Calculated properties

GGA-PBEsol predicts that Zr₂HfSiN₂ in Amm2 has a V/N of 16.6 Å3/atom. When Mo (Im-3m) is measured, the volume is 15.58 Å³/atom (diffraction). GGA-PBE predicts that Mo (molybdenum) in Fm3̄m has a V/N of 16.0 Å3/atom. SCAN gives BaAl2TiO6 in P4/mmm a V/N of 10.2 Å3/atom. In the lab, BaFCl (P4/nmm) shows a volume of 23.25 Å³/atom (diffraction). PBE+D3 predicts that BaFCl in P4/nmm has a V/N of 23.1 Å3/atom. GGA-PBE gives GaInSc₂Cd₂O₈ in C2/m a V/N of 13.3 Å3/atom. PET-OMat-S (machine-learned potential) predicts that TaCoCu in Cmcm has a V/N of 13.2 Å3/atom. In experiments on MgO (Fm-3m), the volume is 9.34 Å³/atom (diffraction). SevenNet-0 (machine-learned potential) predicts that MgO (magnesium oxide) in P4₂/mnm has a V/N of 12.8 Å3/atom. As measured, InP (F-43m) has a volume of 25.27 Å³/atom (diffraction). GFN1-xTB (tight binding) gives wurtzite InP in P63mc a V/N of 26.7 Å3/atom. MACE-MPA-0 (machine-learned potential) predicts that Al₄GaBN₆ in P3m1 has a V/N of 10.1 Å3/atom. r²SCAN gives Ni₃O₄ in Fd3̄m ((001)-plane biaxial strain: +3%) a V/N of 9.4 Å3/atom. Stillinger-Weber (force field) gives Cd7ZnS8 in P3m1 a V/N of 24.1 Å3/atom. GGA-PBEsol predicts that Cu₂Ni in Fm3̄m has a V/N of 13.0 Å3/atom. r²SCAN+rVV10 gives AlGaNSb in P3m1 a V/N of 18.8 Å3/atom. revPBE predicts that GaY3N4 in P3m1 has a V/N of 17.0 Å3/atom. SevenNet-0+D3(BJ) (machine-learned potential) gives Zr₃HfO₈ in I4̄2m a V/N of 11.4 Å3/atom. rigid-ion Morse (force field) gives SnSiO₄ in Pmma (at a pressure of 4.5 GPa) a V/N of 21.5 Å3/atom. SevenNet-0+D3(BJ) (machine-learned potential) gives Al2InGaO6 in R3 a V/N of 9.8 Å3/atom. WC predicts that ScLu2AlO6 in R3 has a V/N of 11.7 Å3/atom. When unstrained BaTiO3 (R3m) is measured, the volume is 12.84 Å³/atom (diffraction). optB86b-vdW+U predicts that rhombohedral barium titanate ((0001)-plane biaxial strain: +1.6%) (remark: doubtful) has a V/N of 13.4 Å3/atom. Experiment gives Mn2SiO4 (Pnma) a volume of 11.62 Å³/atom (diffraction). PET-OMat-S (machine-learned potential) gives Mn₂SiO₄ (manganese orthosilicate) in Fd3̄m (remark: not the ground state) a V/N of 10.9 Å3/atom. PET-OMat-S+D3(BJ) (machine-learned potential) gives Zr₂TiO₆ in Immm (at a pressure of 2.5 GPa) a V/N of 10.3 Å3/atom. As measured, Al (Fm-3m) has a volume of 16.41 Å³/atom (diffraction). revPBE predicts that hexagonal close-packed aluminum has a V/N of 16.6 Å3/atom. PBE+D3(BJ) predicts that Sn2Se3Te in P3m1 has a V/N of 26.5 Å3/atom. LDA predicts that Al₃As₂Sb in Imm2 ([100] axis strained uniaxially by +1.6%) has a V/N of 24.4 Å3/atom.